PET-OMAD-S (machine-learned potential) gives Al₄OsNi₃ (Im-3m, no. 229) a shear modulus (Hill average) of 85.65 GPa, a Young's modulus (Hill average) of 221.5 GPa, a highest zone-centre vibration of the computed cell of 405.2 cm⁻¹, an energy of mixing from OsAl and NiAl in the Pm-3m structure of -22.83 meV/atom, a Poisson's ratio (Hill average) of 0.293 and a longitudinal speed of sound in a polycrystal of 6.032 km/s.
PET-MAD-S 1.6 (machine-learned potential) gives AuPt (P4/mmm, no. 123) (remark: doubtful: it relaxed to a cell whose proportions differ from the given one's by over 8%) a shear modulus (Hill average) of 36.20 GPa, a Young's modulus (Hill average) of 101.5 GPa, an elastic constant C11 of 215.2 GPa, an elastic constant C12 of 150.5 GPa, an elastic constant C13 of 153.7 GPa and an elastic constant C33 of 200.6 GPa.
PBEsol predicts that A-type Y₂O₃ has a shear modulus (Hill average) of 51.42 GPa, a Young's modulus (Hill average) of 138.6 GPa, an elastic constant C11 of 259.1 GPa, an elastic constant C12 of 149.4 GPa and an elastic constant C13 of 101.3 GPa. As measured, Y2O3 (Ia-3) has a shear modulus of 65 GPa and a Young's modulus of 176.2 GPa (polycrystal, 99.99% dense, ultrasonic pulse-echo).
PBEsol predicts that GaBaSiH (P3m1, no. 156) has a shear modulus (Hill average) of 42.22 GPa, a Young's modulus (Hill average) of 100.1 GPa, an elastic constant C11 of 135.3 GPa, an elastic constant C12 of 26.03 GPa and an elastic constant C13 of 28.15 GPa.
PET-OMAD-S (machine-learned potential) predicts that Ru₃NbTa₂ (P4/mmm, no. 123) has a shear modulus (Hill average) of 66.24 GPa, a Young's modulus (Hill average) of 181.0 GPa, an elastic constant C11 of 326.3 GPa, an elastic constant C12 of 125.1 GPa, an elastic constant C13 of 209.4 GPa and an elastic constant C33 of 305.4 GPa.
PBEsol predicts that GaSrSiH (P3m1, no. 156) has a shear modulus (Hill average) of 45.20 GPa, a Young's modulus (Hill average) of 106.7 GPa, an elastic constant C11 of 154.5 GPa, an elastic constant C12 of 35.83 GPa, an elastic constant C13 of 24.47 GPa and an elastic constant C33 of 65.92 GPa.
LDA gives Hg4TeS3 (P-43m) a shear modulus (Hill average) of 14.35 GPa, a Young's modulus (Hill average) of 39.90 GPa, a highest zone-centre vibration of the computed cell of 259.9 cm⁻¹, an energy of mixing from HgTe and HgS in the F-43m structure of 23.66 meV/atom, a Poisson's ratio (Hill average) of 0.391 and a longitudinal speed of sound in a polycrystal of 3.163 km/s.
PBEsol predicts that wurtzite BN (at 4 GPa) has a shear modulus (Hill average) of 396.3 GPa, a Young's modulus (Hill average) of 894.5 GPa, an elastic constant C11 of 976.1 GPa, an elastic constant C12 of 151.0 GPa and an elastic constant C13 of 68.89 GPa. Experiment gives BN (cubic, F-43m) at ambient pressure a shear modulus of 405 GPa (polycrystal, 298 K). Experiment gives BN (hexagonal, P63/mmc) at ambient pressure a Young's modulus of 33.9 GPa (ceramic, 296 K, hot-pressed, anisotropic, perpendicular direction).
MACE-MPA-0 (machine-learned potential) predicts that TaScO₄ (I-4m2, no. 119) has a shear modulus (Hill average) of 55.52 GPa, a Young's modulus (Hill average) of 149.8 GPa, an elastic constant C11 of 337.2 GPa, an elastic constant C12 of 103.9 GPa, an elastic constant C13 of 116.4 GPa and an elastic constant C33 of 189.5 GPa.
PET-OMat-S+D3(BJ) (machine-learned potential) gives MoSeTe (R3m, no. 160) a shear modulus (Hill average) of 37.01 GPa, a Young's modulus (Hill average) of 90.55 GPa, an elastic constant C11 of 163.0 GPa, an elastic constant C12 of 35.59 GPa, an elastic constant C13 of 15.04 GPa and an elastic constant C33 of 74.67 GPa.
PBEsol predicts that Mg₂CaN₂ (P-3m1, no. 164) ((0001) biaxial strain, ε = -1.6%) has a shear modulus (Hill average) of 80.26 GPa, a Young's modulus (Hill average) of 196.1 GPa, an elastic constant C11 of 241.7 GPa, an elastic constant C12 of 81.90 GPa and an elastic constant C13 of 62.40 GPa.
PBEsol gives InGaN2 (R3m) (+1% uniaxial strain along [0001]) a shear modulus (Hill average) of 70.52 GPa, a Young's modulus (Hill average) of 183.1 GPa, an elastic constant C11 of 260.3 GPa, an elastic constant C12 of 98.49 GPa, an elastic constant C13 of 82.63 GPa and an elastic constant C33 of 316.9 GPa.